First-principles data

Formula	Symmetry	System	Theory	Result	experiment
K2HgSnSe4	I-42m, no. 121	-	HSE06 hybrid DFT	calculated Eg^dir 2.44 eV; calculated band-gap energy (incl. SOC) 2.30 eV	K2HgSnSe4 (tetragonal): band gap = 2.01 eV
VTc2Ge	Fm-3m, no. 225	-	r2SCAN meta-GGA	ρ 9.69 g/cm3; energy relative to competing phases -38 meV per atom; cohesive energy 5.64 eV/atom; total DOS at the Fermi energy 0.47 per eV per atom	-
rock-salt MnO	Fm-3m	-	derived from the RPA on the spins' coupling (on r2SCAN+U's orbitals)	RPA energy of the ferromagnetic state relative to the most stable antiparallel order 69 meV per magnetic atom	-
Mg5SeS4	I4/mmm	-	r2SCAN meta-GGA	modulus of rigidity 55 GPa; Young's modulus 132 GPa	-
layered perovskite Sr2RuO4	-	-	r2SCAN+DMFT at 600 K, paramagnetic	instantaneous on-site magnetic moment m_inst (DMFT) 1.741 μ_B; DMFT persistent local moment 0.89 μ_B; PM-state E_gap (DMFT) 0.0 eV	-
Li2SnS3	C2/c, no. 15	-	r2SCAN+rVV10	modulus of rigidity 36 GPa; Young's modulus 86 GPa	-
Gd2HgO4	P-3m1, no. 164	-	HSE06 hybrid DFT	net magnetic moment μ 0.0 μB per atom	-
KSc2F7	Cmmm	(110) surface	r2SCAN meta-GGA	ionization potential (IP) 9.0 eV	-
SrSn3S4	Pm, no. 6	-	HSE06 hybrid DFT	calculated Eg^dir 1.18 eV	-
Fe2WO6	Pbcn	-	r2SCAN+U	average volume per atom 11 A^3/atom	volume = 10.59 Å³/atom (diffraction)
ordered Ta0.5Nb0.5C	R-3m, no. 166	-	r2SCAN meta-GGA	average volume per atom 11 A^3/atom	-
CaGeTe2	P4/mmm, no. 123	-	r2SCAN+rVV10	net magnetic moment μ 0.0 μB per atom	-
SnVO4	Cmmm, no. 65	-	r2SCAN+U	formation energy from the elements -2.2 eV/atom	-
ScNi4Ag	F-43m, no. 216	-	r2SCAN meta-GGA	maximum magnetic moment on an individual atom 0.39 μ_B; magnetisation μ0M 0.19 T; abs((N_↑ − N_↓)/(N_↑ + N_↓)) at EF 63 %; energy of the lowest non-ferromagnetic order relative to the ferromagnetic state 6 meV per magnetic atom	-
Zr5Sn3S	P6_3/mcm, no. 193	-	r2SCAN meta-GGA	formation energy from the elements -1.0 eV/atom	-
TiNbIr2	P4/mmm, no. 123	-	r2SCAN meta-GGA	bulk modulus K 261 GPa	-
MnCo	P4/mmm, no. 123	-	GGA-PBEsol	formation energy from the elements -0.1 eV/atom	-
(11-20)-oriented SrCa2MgSi2O8 surface	P-3, no. 147	-	r2SCAN meta-GGA	surface energy σ 1.1 J m-2	-
LiScSi2O6 clinopyroxene	C2/c, no. 15	-	HSE06 hybrid DFT	calculated Eg^dir 7.21 eV	-
Cr23C6-type Co20Al3B6	-	-	r2SCAN meta-GGA	formation energy from the elements -0.2 eV/atom	-
Rb3AuSn4	Pmmn, no. 59	-	HSEsol	calculated Eg^dir 0.99 eV; calculated band-gap energy (incl. SOC) 0.87 eV; ρ 5.04 g/cm3; energy relative to competing phases -37 meV per atom	-
delafossite CuInO2	R-3m, no. 166	-	r2SCAN meta-GGA	E_rel (chalcopyrite) 285 meV per atom	-
Mn4N3	I4/mmm	-	r2SCAN meta-GGA	maximum magnetic moment on an individual atom 3.33 μ_B; magnetisation μ0M 0.13 T; abs((N_↑ − N_↓)/(N_↑ + N_↓)) at EF 47 %; energy of the lowest non-ferromagnetic order relative to the ferromagnetic state -198 meV per magnetic atom	-
alpha-SnO	P4/nmm	-	r2SCAN+rVV10	ρ 6.52 g/cm3; energy relative to competing phases 39 meV per atom; cohesive energy 4.58 eV/atom	density = 6.45 g/cm³ (tetragonal, 298 K), cohesive energy = 4.3 eV per atom (heat of atomization of crystalline solid)
(112)-oriented TiAl3-type TaGa3 surface	-	-	r2SCAN meta-GGA	workfunction 4.4 eV	-
Sr3Zr2O7	Cmc2_1, no. 36	-	r2SCAN meta-GGA	modulus of rigidity 67 GPa; Young's modulus 173 GPa	-
BaSrSiSe4	P2_1/m, no. 11	-	r2SCAN+rVV10	net magnetic moment μ 0.0 μB per atom	-
ScCrGe2	Pbam	-	r2SCAN meta-GGA	modulus of rigidity 76 GPa; Young's modulus 181 GPa	-
RbSr(CO3)F	P-6m2, no. 187	-	the RPA on the bulk modulus (on r2SCAN's orbitals)	bulk modulus in the random-phase approximation 50 GPa	-
Tb2Rh9B6	P6/mmm, no. 191	-	r2SCAN meta-GGA	bulk modulus K 220 GPa	-
Ba3In2O5F2	I4/mmm, no. 139	-	r2SCAN meta-GGA	formation energy from the elements -2.8 eV/atom	-
Ni3Ti-type TiPd3	-	-	r2SCAN meta-GGA	average volume per atom 15 A^3/atom	TiPd3 (Pm-3m): volume = 13.94 Å³/atom (diffraction)